Simulation summary

## Mg5Rh6Sb (Immm, orthorhombic)
r²SCAN+rVV10 results
formation energy from the elements: -0.58 eV atom⁻¹

## Rh2CuSb (I4/mmm, tetragonal)
r²SCAN+rVV10 results
current spin polarization P (majority minus minority): 0.00 %
rms Fermi velocity: 7.91 10⁵ m/s
smallest principal plasma frequency: 5.15 eV
product of bulk resistivity and electron mean free path: 11.2 10⁻¹⁶ Ω m²
resistivity–mean free path product along the most favorable axis: 7.4 10⁻¹⁶ Ω m²
product of bulk resistivity and mean free path along the least favourable axis: 15.0 10⁻¹⁶ Ω m²

## TbDy2Pd (Pnma), (031) surface
GGA-PBEsol results
surface energy σ: 1.16 J m-2

## Sc6MnSb2 (P-62m)
r2SCAN meta-GGA results
net magnetization: 0.14 μB per atom

## BaTeO3(001) (P21/m, monoclinic), atoms: as cut, against: SiC
r2SCAN meta-GGA results
depth of the valence band maximum below the vacuum level in semilocal DFT: 5.66 eV
electron affinity at the semilocal level: 2.49 eV

## Pr3Cu4Si4(114) (Immm, orthorhombic)
r2SCAN meta-GGA results
surface energy σ: 1.24 J m-2

## rock-salt NiO, V_O (q = 0)
r²SCAN+U with the RPA's correction results
RPA-corrected E_f(V_O): 4.07 eV

## olivine-type Cd2GeO4 (Pnma), (100) surface
r2SCAN meta-GGA results
VBM depth below vacuum: 6.15 eV

## SrMgAg5 (I-4m2, tetragonal)
r2SCAN meta-GGA results
theoretical density: 7.47 g/cm^3
energy relative to the most stable decomposition products: 7 meV per atom
cohesion energy: 2.75 eV atom⁻¹
DOS at EF: 0.34 per eV per atom

## Hf5NiSb3(10-10) (P63/mcm, hexagonal)
r2SCAN meta-GGA results
ΔE_F* (r2SCAN): -2.534 eV

## AgTa3O8 (P21/c)
r2SCAN meta-GGA results
modulus of elasticity in shear: 53 GPa
E: 142 GPa

## Ti4CO5 (C2), (100) surface, slab: large
the study of adsorption in BEEF-vdW (on RPBE's structures) results
BEEF-vdW ensemble uncertainty in the H adsorption energy: 0.09 eV

## MnFe5Al6 (Cmmm, orthorhombic)
r2SCAN meta-GGA results
theoretical density: 5.30 g/cm^3
energy relative to the most stable decomposition products: -9 meV per atom
cohesion energy: 4.28 eV atom⁻¹
DOS at EF: 0.35 per eV per atom

## YBi4Te7 (P-3m1, trigonal)
r²SCAN+rVV10 results
formation energy from the elements: -0.48 eV atom⁻¹

## IrTe2 (C2/m), (20-1) surface
r2SCAN meta-GGA results
surface energy σ: 0.50 J m-2

## Mg2CdTeSe2 (P3m1, trigonal)
r²SCAN+rVV10 results
theoretical density: 4.24 g/cm^3
cohesion energy: 3.19 eV atom⁻¹

## Tl2SiSe3 (P-1, triclinic), V_Se (q = 0), Se-rich
r2SCAN meta-GGA results
formation enthalpy: 1.94 eV

## SrCa6O(PO4)4(01-12) (R-3m, rhombohedral)
r2SCAN meta-GGA results
surface energy σ: 0.87 J m-2

## 2H-SiC (P63mc)
r²SCAN+rVV10 results
average volume per atom: 10.3 Å3/atom
experimental value: volume = 10.34 Å³/atom (diffraction)

## alpha-PbO2-type MgF2, Ga_i
the study of a defect (r²SCAN, against HSE06's band edges) results
defect formation energy E_f (EF at midgap, most favorable chemical potentials): 3.04 eV
midgap interstitial formation energy E_form relative to the elemental phase: 3.04 eV

## La2NiO4 (Cmce, orthorhombic), F_i
r2SCAN meta-GGA results
Eb of one added F atom: 3.51 eV
volume change on inserting one F atom: 1.5 Å3
change in total magnetization of the cell upon insertion of one F atom: 0.00 Bohr magnetons

## Ga15BAs12P4 (R3m, rhombohedral)
r²SCANh results
formation energy from the elements: -0.45 eV atom⁻¹

## Pb3V2O8 (P21/c)
HSE06 hybrid DFT results
calculated energy gap: 4.27 eV

## åkermanite-type Ba2MnGe2O7
r²SCAN+U results
net magnetization: 0.00 μB per atom

## 6H-perovskite Ba3ZrIr2O9, V_O (q = 0)
r2SCAN meta-GGA results
vacancy-induced change in total magnetic moment: 0.00 Bohr magnetons

## NaNi5Ge3 (Cmcm, orthorhombic)
r2SCAN meta-GGA results
theoretical density: 6.86 g/cm^3
energy relative to the most stable decomposition products: 20 meV per atom
cohesion energy: 4.24 eV atom⁻¹
DOS at EF: 0.42 per eV per atom

## Ta3V7Si6 (Cm)
r2SCAN meta-GGA results
calculated energy gap: 0.00 eV

## CuPtAsSe2(130) (Cmc21, orthorhombic)
r2SCAN meta-GGA results
surface energy σ: 0.62 J m-2

## Bi2O2Te (I4/mmm, tetragonal)
QSGW results
calculated energy gap: 0.51 eV

## Cd15CrSi16N32 (P1, triclinic)
r2SCAN meta-GGA results
modulus of elasticity in shear: 96 GPa
E: 246 GPa

## Mg3ZnSe4 (P-43m)
r²SCAN+rVV10 results
theoretical density: 3.75 g/cm^3
energy relative to the most stable decomposition products: 31 meV per atom
cohesion energy: 3.52 eV atom⁻¹

## Ta3W4 (I4/mmm, tetragonal)
r2SCAN meta-GGA results
theoretical density: 18.19 g/cm^3
energy relative to the most stable decomposition products: 17 meV per atom
cohesion energy: 8.06 eV atom⁻¹
DOS at EF: 0.51 per eV per atom